First-principles data

When Ag3AsS4 (Pmn21) is calculated with r2SCAN+D4, the volume is 22 Å³/atom. When it is measured, the volume is 22.33 Å³/atom (diffraction).

We ran HSE on MnP-type NiGe (uniaxial strain ∥ [001]: +2%) (remark: without LO-TO splitting) and found that its highest zone-center phonon is 273 cm-1.

When ordered CsCd0.5Zn0.5F3 (Fm-3m) is calculated with GGA-PBEsol, the bulk modulus is 69 GPa.

We ran r²SCAN on BaSrCuAg (F-43m) (on the lattice of BaSrPdAg) and found that its mean distance to the nearest neighbour is 3.370 Å and its mean distance from the Cu site to its 8 nearest neighbours is 3.370 Å.